DFT results

crystal & space group & system & functional & remark & result & lab value \\
\hline
monoclinic HfPtS4 & P2/m & - & vdW-DF-C09 & - & harmonic mean of the directional hole effective masses 0.656 mₑ & - \\
triclinic C5H7N11O6 & P-1 & under 4 GPa & HSE06+D3(BJ) & - & cell volume per atom 8.6 Å³ per atom & C5H7N11O6 (P-1) at ambient pressure: volume 9.97 Å³/atom (150 K, diffraction) \\
hexagonal LaCuPb & P63mc & - & GGA-PBEsol & - & DOS within ~0.2 eV of E_F 0.194 states/eV per atom & - \\
WReS4 & - & 2D sheet & r²SCAN & - & calculated band-gap energy 0.00 eV & - \\
Y4AgZn & P4/mmm & - & OFR2 & - & cell volume per atom 26.1 Å³ per atom & - \\
tetragonal Fe2ZnSi & P4/mmm & +4.5% strain along [001], no Poisson relaxation & GGA-PBEsol & - & DOS within ~0.2 eV of E_F 0.988 states/eV per atom; average Fermi velocity 2.622 10⁵ m/s; spin polarisation in the vicinity of the Fermi level -61.27 %; largest on-site spin moment 0.762 μB; magneto-crystalline anisotropy energy per atom (positive values indicate an easy axis) 0.041 meV per atom; magnetocrystalline anisotropy energy per unit volume (positive values favor an easy axis) 0.580 MJ/m³ & - \\
MoCr3Al2C2 & P3m1 & - & HSEsol & - & DOS within ~0.2 eV of E_F 0.332 states/eV per atom & - \\
Na2Li2CaBi2 & R-3m & - & GGA-PBEsol & - & elastic stiffness constant C33 42.15 GPa; elastic stiffness constant C44 16.92 GPa; polycrystalline Poisson's ratio ν (Hill average) 0.208; longitudinal sound velocity v_l (polycrystalline) 3.293 km/s; shear sound speed (polycrystalline) 1.999 km/s; Debye temperature from elastic wave velocities 221.8 K & - \\
Zr3Ta2AlC2 & P3m1 & - & GGA-PBEsol & without LO-TO splitting & highest optical phonon frequency at Γ 641 1/cm & - \\
monoclinic ScGa3Al3N7 & Cm & -4.5% strain along [010], no Poisson relaxation & r²SCAN & - & calculated E_g (direct) 3.336 eV & - \\
orthorhombic POI3 & Pmn21 & - & MVS & doubtful & average electron effective mass 3.22 mₑ & - \\
trigonal Ac2SiBr2 & P-3m1 & - & rev-vdW-DF2 & - & G_VRH 14.50 GPa; Hill-averaged Young's modulus 36.45 GPa; elastic stiffness constant C11 63.80 GPa; elastic stiffness constant C12 22.39 GPa; elastic stiffness constant C13 16.89 GPa & - \\
cubic Sr3MnO & Pm-3m & - & vdW-DF2 & doubtful & spin polarisation in the vicinity of the Fermi level -46.71 % & - \\
rhombohedral Mg2Fe3In & R-3m & - & DFT-LDA & - & ΔE_f 0.15 eV/atom & - \\
orthorhombic C2H3P5O2 & P212121 & - & rVV10 & - & harmonic mean of the directional hole effective masses 2.060 mₑ; G_VRH 3.97 GPa; Hill-averaged Young's modulus 10.68 GPa; polycrystalline Poisson's ratio ν (Hill average) 0.344 & - \\
triclinic C5H4N2O3S2 & P-1 & under 0.5 GPa & rVV10 & - & lowest zone-center optical phonon frequency (negative if imaginary) 65.99 1/cm & - \\